Calculated properties

* ordered CdS₀.₁₂₅Se₀.₅Te₀.₃₇₅ (space group P3m1): TASK calculated widest gap near the Fermi level 1.255 eV, calculated gap between filled and empty levels 1.255 eV
* Al₄HfZrC₅ (space group R3m), neutral vacant aluminum site (site 4 of 4), 33-atom supercell, elemental reference states: DFT-PBEsol (remark: doubtful: it includes the strain energy of another functional's geometry) formation energy 5.8 eV
* ZrGeTe₄ (space group Cmc2₁): HSE06@PBE calculated smallest direct gap 0.984 eV
* TaSi₄C₅ (space group P3m1), neutral vacant silicon site (site 2 of 4), cell size N_atoms = 40: GFN1-xTB (tight binding) density of states within about 0.4 eV of the Fermi level 0.319 states/eV per atom
* Co3Si (space group P63/mmc), (0001) surface, 7.8 Å film: DFT-PBEsol calculated band gap 0.0 eV; vs experimental value: bulk Co3Si (phase not stated): band gap 0 eV (metallic, no gap)
* Pb3SiC2 (space group P3m1), sheet, 1 layer: rev-vdW-DF2 (remark: doubtful) cleavage energy 0.5 J/m²
* tetragonal GeO₂, phosphorus atom occupying an oxygen lattice site, substitution level 1/16: r²SCAN+rVV10 calculated gap between filled and empty levels 0.707 eV
* ordered AlSb₀.₇₅P₀.₂₅ (space group P-43m): DFT-PBEsol volume 27 Å³ per atom
* PbZnSSe (space group P3m1), (11-20) face, 5.9 Å thick film: DFT-PBEsol (remark: doubtful: the cells may differ in a second way, such as a distortion that only some of them made, so their differences needn't come from the stated change) ionization energy 5.2 eV
* LiZn (space group Pm-3m), (110) face, 4.3 Å thick film: DFT-PBE (remark: doubtful: it includes the strain energy of another functional's geometry) surface energy 0.6 J/m²
* AlSb, (100) slab, around 14 angstroms thick, outermost antimony swapped out for arsenic: DFT-PBE mean distance to the nearest neighbour 2.709 Å, height between the outermost atoms 10.19 Å, distance from a replaced site to the nearest atom of the rest of the film 2.639 Å
* ScBiO2Se (space group Cmcm): DFT-PBE formation energy -1.9 eV per atom
* Ni₂B (space group I4/mcm), neutral vacant boron site, cell size N_atoms = 24: DFT-PBE density of states within about 0.4 eV of the Fermi level 0.751 states/eV per atom
* BaGa2As2 (space group P21/c), (010) surface, 15.2 Å film: PBE0@PBE calculated smallest direct gap 1.886 eV
* La₄O₂Se₃S (space group Pmc2₁): SevenNet-l3i5 (machine-learned potential) shear modulus (Hill average) 18.21 GPa, Young's modulus (Hill average) 49.21 GPa, highest zone-centre vibration of the computed cell 405.5 cm⁻¹, energy of mixing from La2OS2 and La2OSe2 in the Pnma structure 3.437 meV/atom, Poisson's ratio (Hill average) 0.351, longitudinal speed of sound in a polycrystal 3.763 km/s
* SnHfO₄ (space group Cmmm): DFT-PBEsol lattice constant a 6.774 Å, lattice constant b 6.825 Å, lattice constant c 3.195 Å
* AlBN2 (space group Cm), (010) surface, 4.1 Å film: DFT-PBE surface energy 1.9 J/m²
* CuGaI₄ (space group I-4): DFT-PBEsol calculated widest gap near the Fermi level 1.756 eV, calculated gap between filled and empty levels 1.756 eV
* rhombohedral In₂O₃: DFT-PBE (remark: doubtful: it includes the strain energy of another functional's geometry) formation energy -1.5 eV per atom; vs experimental value: formation enthalpy -925.92 kJ/mol (α, 298 K)
* Ru₂CoNi₃Al₆ (space group Cmmm), neutral antisite aluminum on the nickel sublattice (8-fold site), 36-atom supercell, elemental reference states: PET-OMat-S (machine-learned potential) formation energy 1.5 eV
* LaBiOSe₂ (space group P4/nmm), (101) face, 7.9 Å thick film: revPBE (remark: doubtful: the gap is so narrow that the bands may be crossed or inverted) calculated band gap 0.1 eV
* AlInO₃ (space group R3c): SevenNet-l3i5+D3(BJ) (machine-learned potential) shear modulus (Hill average) 97.26 GPa, Young's modulus (Hill average) 245.9 GPa, highest zone-centre vibration of the computed cell 689.3 cm⁻¹, energy of mixing from In2O3 and Al2O3 in the R-3c structure 51.27 meV/atom, Poisson's ratio (Hill average) 0.264, longitudinal speed of sound in a polycrystal 7.051 km/s
* NbS₂ (space group P6₃/mmc), ultrathin sheet, 1-layer-thick film: PBE+D3(BJ) cleavage energy 0.6 J/m²
* RbNiCl3 (space group P63/mmc): DFT-PBE lattice constant a 7.111 Å, lattice constant c 5.977 Å, density 3.178 g/cm³, mean distance to the nearest neighbour 2.643 Å, mean distance from Rb to its 12 nearest neighbours 3.638 Å; vs experimental value: a = 6.955, c = 5.906 Å (diffraction)
* Ge2SSe (space group P21/m), sheet, 1 layer: optB88-vdW electron affinity 3.4 eV
* TiO₂ (space group P6₂22), (11-20) face, 12.4 Å thick film: DFT-PBEsol electron affinity 4.1 eV; vs experimental value: TiO2 (rutile, P42/mnm): electron affinity 3.9 eV (approximate)
* Sn2GeSi5 (space group P1): PET-OMAD-S (machine-learned potential) volume 24 Å³ per atom
* P2-NaCoO2 (space group P63/mmc), (11-20) surface, 5.9 Å film: DFT-PBE work function 3.1 eV
* Ta₅As₄ (space group I4/m), (110) face, 20.8 Å thick film: DFT-r2SCAN density of states within about 0.2 eV of the Fermi level 0.384 states/eV per atom
* ordered Ta₀.₅Nb₀.₅N (space group P-6m2), (11-20) face, 4.4 Å thick film: PET-OMAD-S (machine-learned potential) surface energy 2.5 J/m²
* alpha-Ti (space group P63/mmc), (10-10) surface, 5.1 Å film: DFT-PBEsol density of states within about 0.2 eV of the Fermi level 2.124 states/eV per atom
* ordered W₀.₅Mo₀.₅Te₂ (space group Pmn2₁), ultrathin sheet, number of layers: 4: DFT (LDA) density of states within about 0.2 eV of the Fermi level 0.267 states/eV per atom